Computed values

Crystal & Symmetry & System & Method & Result & experiment \\
\hline
1T-tin(IV) selenide & P$\bar{3}$m1, trigonal & sheet, 2 layers thick & HSE06@PBE & EA 5.11 eV & SnSe2 (P-3m1): electron affinity = 5.18 eV (n-type) \\
CaBiS$_{2}$F & P4/nmm, tetragonal & sheet, 2 layers thick & r²SCAN+D3(BJ)-ATM & hole effective mass m$_{h}$* harmonically averaged over directions 0.090 m0 & - \\
germanium-IV & - & - & PW91 & V/N 22.6 Å3/atom & Ge (Fd-3m): volume = 22.63 Å³/atom (diffraction) \\
cadmium metal(001) surface & I4/mmm, tetragonal & t$_{film}$ = 4.3 Å & DFT-LDA & vacuum work function 4.16 eV & Cd (P63/mmc): work function = 4.22 eV (relatively uncertain, contact potential difference) \\
PtPdSi$_{2}$(010) surface & P2$_{1}$/m, monoclinic & t$_{film}$ = 3.6 Å & vdW-DF-cx & mean density of states in a window of roughly ±0.2 eV centred on E$_{F}$ 0.622 states/eV per atom & - \\
NbWSSe$_{3}$ & P3m1, trigonal & - & optB88-vdW & G$_{H}$ 26.90 GPa; polycrystalline Young's modulus (Hill) 68.08 GPa; elastic modulus C$_{11}$ 164.8 GPa; elastic modulus C$_{12}$ 46.41 GPa; elastic modulus C$_{13}$ 11.48 GPa; elastic modulus C$_{33}$ 50.49 GPa & - \\
AlSb & F-43m & (110) surface, 6.6 Å film & r2SCAN meta-GGA & ionization energy 5.16 eV & ionisation energy = 5.22 eV (single crystal, (110) face, 2e+17 carriers per cm³, 300 K, p-type, photoemission threshold) \\
BaMgC$_{2}$O$_{6}$(11$\bar{2}$0) surface & R$\bar{3}$m, rhombohedral & t$_{film}$ = 7.5 Å & HSE06@PBE & EA 2.09 eV & - \\